With PET-OMat-S (machine-learned potential), we obtain for Ca4CuZn (P4/mmm, tetragonal) a volume of 29.4 Å^3/atom.
With MACE-MPA-0 (machine-learned potential), we obtain for CrFe2Ni (P4/mmm, tetragonal) (at 2.5 GPa) a volume of 11.1 Å^3/atom.
With r²SCAN, we obtain for Ca6MgCd3InGa (I4mm, tetragonal) a volume of 27.8 Å^3/atom.
With TM, we obtain for cubic Mg2Si (+2% biaxial strain parallel to (111)) a volume of 21.3 Å^3/atom. Measurements on unstrained Mg2Si (Fm-3m) find a volume of 21.22 Å³/atom (diffraction).
With PET-MAD-S 1.6 (machine-learned potential), we obtain for NaMgP (R-3m, rhombohedral) a volume of 21.5 Å^3/atom.
With r²SCAN, we obtain for Cu2SnS3 (Imm2, orthorhombic) (at 6 GPa) a volume of 18.7 Å^3/atom. Experimentally, Cu2SnS3 (Cc) at ambient pressure has a volume of 20.06 Å³/atom (293 K, diffraction).
Calculations on GeSn2Se6 (C2/m, monoclinic) with rVV10 yield a volume of 25.8 Å^3/atom.
Calculations on HfNbTiN3 (P312, trigonal) with PET-OMat-S (machine-learned potential) yield a volume of 11.2 Å^3/atom.
With vdW-DF3-opt2, we obtain for TaMoCo6 (P4/mmm) a volume of 11.4 Å^3/atom.
With r²SCAN, we obtain for Sc2Ni2Si (Immm, orthorhombic) (-2.25% biaxial strain parallel to (001)) a volume of 14.9 Å^3/atom.
Calculations on Mo3Co (Pm-3n) with r²SCAN+rVV10 yield a volume of 14.4 Å^3/atom.
Calculations on ZnSnP2 (P-4m2, tetragonal) with GGA-PBEsol yield a volume of 22.2 Å^3/atom.
With HSE, we obtain for TaRhCo (P63/mmc) (+1.5% biaxial strain in the (0001) plane) a volume of 13.8 Å^3/atom.
Calculations on InGaBP3 (P6_3mc, hexagonal) (-2% biaxial strain parallel to (0001)) with HSE yield a volume of 18.3 Å^3/atom.
With r²SCAN+rVV10, we obtain for Ti3ReNi2 (P4/mmm, tetragonal) a volume of 13.8 Å^3/atom.
With r²SCAN+D3(BJ), we obtain for LaInSeS (Pm, monoclinic) a volume of 25.2 Å^3/atom.
With BEEF-vdW, we obtain for HfZr2Au (P4/mmm, tetragonal) a volume of 21.6 Å^3/atom.
Calculations on TlAgSe (P4/nmm, tetragonal) with r²SCANh yield a volume of 25.9 Å^3/atom. In experiments on TlAgSe (Pnma), the volume is 25.11 Å³/atom (diffraction).
Calculations on PtCu3 (R-3m) with GGA-PBEsol yield a volume of 12.5 Å^3/atom.
With DFT-LDA, we obtain for ScPt2Zn (I4/mmm) (-0.75% uniaxial strain along [100]) a volume of 14.9 Å^3/atom.
With rVV10, we obtain for ordered W0.5Mo0.5Se2 (R3m, rhombohedral) a volume of 21.3 Å^3/atom.
Calculations on RbSnH (P2_1/m, monoclinic) with GGA-PBEsol yield a volume of 29.2 Å^3/atom.
With AM05, we obtain for Ta3TiN2 (P3m1, trigonal) a volume of 12.9 Å^3/atom.
With PET-OMat-S (machine-learned potential), we obtain for Rb2TlI3 (Immm) (+0.75% biaxial strain in the (001) plane) a volume of 50.4 Å^3/atom.
Calculations on SrCo2Al3 (P6/mmm) with r²SCAN+rVV10 yield a volume of 16.7 Å^3/atom.
With r²SCAN, we obtain for Fe2Al (I4/mmm, tetragonal) (remark: doubtful: it relaxed to a cell whose proportions differ from the given one's by over 8%) a volume of 12.4 Å^3/atom.
Calculations on Pd2Te (P6_3/mmc, hexagonal) with MACE-MPA-0 (machine-learned potential) yield a volume of 19.8 Å^3/atom.
Calculations on rock-salt SnSe (Fm-3m) with r²SCAN yield a volume of 27.3 Å^3/atom. In the lab, it shows a volume of 27.27 Å³/atom (diffraction).
Calculations on InAl2PAs2 (I-4m2, tetragonal) (under uniaxial strain of -1% in the [110] direction) with r²SCAN yield a volume of 23.6 Å^3/atom.
With PET-OMat-S (machine-learned potential), we obtain for MgTiAuZn (F-43m) a volume of 16.9 Å^3/atom.
With r²SCAN, we obtain for InGa3N4 (Pmm2) a volume of 12.3 Å^3/atom.
Calculations on MgGa2SeS2Te (P1, triclinic) with r²SCAN yield a volume of 25.6 Å^3/atom.